Simulation summary

MACE-MPA-0 (machine-learned potential) run on LuNbO4 in P2/c finished: B_0 = 148 GPa
HSE06+D3(BJ) run on C3Se2 in Cmce (remark: doubtful: it includes the strain energy of another functional's geometry) finished: formation energy = 0.97 eV atom⁻¹
HSE run on Pb3SnS4 in C2/m, C2/m order with 46% unlike pairs finished: computed band gap = 0.30 eV
PET-OMat-S (machine-learned potential) run on La5Cu4Al in P4/mmm finished: modulus of rigidity (Hill average) = 20.40 GPa, polycrystalline Young's modulus (Hill) = 54.04 GPa, c11 = 75.02 GPa, c12 = 38.02 GPa, c13 = 41.30 GPa, c33 = 70.19 GPa
PET-OMat-S (machine-learned potential) run on AgCo4 in I4/m, -1.5% biaxial strain in the (001) plane finished: ΔE vs. the undeformed cell = 2.897 meV per atom, average in-plane normal stress (+ tensile, − compressive) = -2.568 GPa
HSE06@PBE run on W3MoSe6Te2 in Pmm2, +4.5% shear deformation between [010] and [001] finished: computed min. direct gap = 1.324 eV
HSE run on triclinic CuWO4 in P-1 finished: largest local spin magnetic moment μ_spin = 0.768 Bohr magnetons; vs expt.: ordered moment 0.67 μB (triclinic cuproscheelite, for Cu)
HSE run on Ga4Al3As7 in R3 finished: effective mass of electrons = 0.09 mₑ